First-principles data

- cerium(IV) silicate (CeSiO4) (I41/amd): HSE06 hybrid DFT calculated E_g^dir 3.23 eV
- CaGeN2 (I-42d): r2SCAN meta-GGA calculated E_g^dir 3.27 eV
- Tl6Ti2O7 (R-3): HSE06 hybrid DFT calculated E_g^dir 3.00 eV
- Si7C3O2N4 (Cmc21): HSE06 hybrid DFT calculated E_g^dir 5.19 eV
- Li3SrCaPN4 (P21/m): HSE06 hybrid DFT calculated E_g^dir 3.57 eV, calculated SOC-corrected band gap 3.47 eV, mass per unit volume 3.37 g/cm³, decomposition energy (negative if stable) -3 meV atom⁻¹
- Zn2SI2 (P3m1): HSE06 hybrid DFT calculated E_g^dir 1.07 eV
- Cs4Sn(SH)3(SeH)3 (R3c): HSE06 hybrid DFT calculated E_g^dir 4.11 eV, calculated SOC-corrected band gap 4.03 eV, mass per unit volume 2.93 g/cm³, decomposition energy (negative if stable) 49 meV atom⁻¹
- magnesium aluminate (MgAl2O4) (Pmma): HSE06 hybrid DFT calculated E_g^dir 6.52 eV
- Sr3Bi2Al2O3 (P-62c): r2SCANh calculated E_g^dir 2.10 eV, calculated SOC-corrected band gap 1.63 eV, mass per unit volume 5.22 g/cm³, decomposition energy (negative if stable) 45 meV atom⁻¹
- Ba2TaAs3 (Pnma): HSE06 hybrid DFT calculated E_g^dir 1.46 eV
- BAs3N (P1): HSE06 hybrid DFT calculated E_g^dir 2.09 eV, calculated SOC-corrected band gap 2.04 eV
- monoclinic samarium oxide: HSE06 hybrid DFT (remark: 4f levels left out) calculated E_g^dir 5.41 eV; vs measured: Sm2O3 (B-form, C2/m): optical gap = 5.04 eV (film, 298 K, UV absorption edge)
- PdSeS (P212121): HSE06 hybrid DFT calculated E_g^dir 1.54 eV, calculated SOC-corrected band gap 0.81 eV; vs measured: PdSeS (alloy, Pbca): band gap = 0.65 eV
- stannite copper cadmium tin sulfide (I-42m): HSE06 hybrid DFT calculated E_g^dir 1.09 eV, calculated SOC-corrected band gap 1.08 eV; vs measured: band gap = 1.39 eV (tetragonal)
- RbNaLiAlAs2 (Pbcm): HSE06+D3 calculated E_g^dir 2.39 eV, calculated SOC-corrected band gap 2.27 eV, mass per unit volume 3.70 g/cm³, decomposition energy (negative if stable) 17 meV atom⁻¹
- RhTaO4 (P2/c): HSE06 hybrid DFT calculated E_g^dir 2.82 eV, calculated SOC-corrected band gap 2.67 eV
- Y4Be3O9 (R3): HSE06 hybrid DFT calculated E_g^dir 5.82 eV, calculated SOC-corrected band gap 5.79 eV
- Be3AlN3 (R-3): r2SCAN meta-GGA calculated E_g^dir 5.75 eV
- NbSe2Br2 (C2/m): HSE06 hybrid DFT calculated E_g^dir 1.84 eV, calculated SOC-corrected band gap 1.80 eV
- SrZr(BO3)2 (R-3): r2SCAN meta-GGA calculated E_g^dir 5.27 eV
- YPa3N6 (Ia-3): HSE06 hybrid DFT calculated E_g^dir 2.57 eV, calculated SOC-corrected band gap 2.08 eV
- InSbO2F4 (P21/c): HSE06 hybrid DFT calculated E_g^dir 3.59 eV, calculated SOC-corrected band gap 3.57 eV
- Ba2SrTi2O7 (P4/nmm): HSE06 hybrid DFT calculated E_g^dir 3.46 eV, calculated SOC-corrected band gap 3.36 eV
- Zn2BeS3 (Cc): HSE06 hybrid DFT calculated E_g^dir 4.27 eV